DFT results

Compound  Symmetry  Case  Theory  Mean atomic volume [Å³/atom]  observed
cubic perovskite lanthanum gallium oxide  -  -  MACE-MPA-0 (machine-learned potential)  12.0  LaGaO3 (Pnma): volume 11.78 Å³/atom (diffraction)
GaAl4N2As3  No. 119  -  PET-OMat-S (machine-learned potential)  17.3  -
Sn5SSe3Te  R3m  at 1 GPa  CHGNet 0.3.0 (machine-learned potential)  27.5  -
SmCo3B2  No. 191  -  DFT-PBEsol  10.6  volume 11.29 Å³/atom (diffraction)
Ga4PAsSb2  No. 38  pressure: 1.5 GPa  DFT-r2SCAN  24.5  -
Sr3Sb2P  No. 189  -  DFT-HSE06  34.3  -
rock-salt HgO  Fm-3m  at 8 GPa  MACE-MPA-0 (machine-learned potential)  14.2  HgO (Imm2) at ambient pressure: volume 16.13 Å³/atom (diffraction)
TiMoS2Se2  No. 156  uniaxial [11-20] strain of +3%  rVV10  20.8  -